DFT results

## V2Ir3 in Immm, at 12 GPa
PET-OMAD-S (machine-learned potential) results
wavenumber of the lowest-lying optical phonon at the Brillouin zone centre (negative if imaginary): 83.07 cm⁻¹

## CdGa2S3Se in P1
LDA results
mean atomic volume: 22.2 Å³/atom

## molybdenum diphosphide in Cmc21, -0.5% uniaxial deformation along [100]
r2SCAN-L results
mean atomic volume: 14.9 Å³/atom

## Cu2ZnGeS2Se2 in Fmm2, in the Cu2ZnSiS2Se2 lattice
HSE06 results
calculated direct band gap: 1.262 eV
experiment: Cu2ZnGeS2Se2 (alloy, I-4): band gap = 1.69 eV (film, external quantum efficiency edge)

## Co2AgGa2 in P-3m1
r²SCAN results
formation enthalpy: 0.17 eV atom⁻¹

## Rb2PdS2 in Immm, +1% uniaxial deformation along [100]
r²SCAN results
calculated direct band gap: 1.758 eV

## Rb2KTlI4 in P2/m
revTPSS results
calculated band gap Eg: 3.70 eV

## TiNbAlC in P-6m2
r²SCAN results
formation enthalpy: -0.76 eV atom⁻¹